DFT results

Sc5PdAl4 [P4/mmm] by HSE12+SOC => calculated bandgap 0.00 eV
monoclinic Zn<sub>2</sub>MgCa<sub>3</sub>N<sub>2</sub>As<sub>2</sub> [Pm, monoclinic], on the lattice of Ca3CdZn2N2As2 by r2SCAN meta-GGA => calculated bandgap 1.00 eV
rhombohedral Pd<sub>3</sub>Co [R-3m, rhombohedral], at 15 GPa by r2SCAN meta-GGA => net spin moment 0.75 μB per atom [expt.: Pd3Co (alloy, Fm-3m) at ambient pressure: saturation moment per atom = 0.85 μB (magnetic induction)]
Ba2CuOsO6 [I4/m], -4.5% biaxial strain in the (001) plane by DFT (PBEsol) => unit-cell parameter a 5.334 Å, lattice constant c 9.195 Å, density ρ 7.928 g cm⁻³, mean nearest-neighbour distance 2.068 Å, distance from oxygen to the closest atom in its first coordination shell 1.895 Å, first-shell O bond distance (max.) 1.947 Å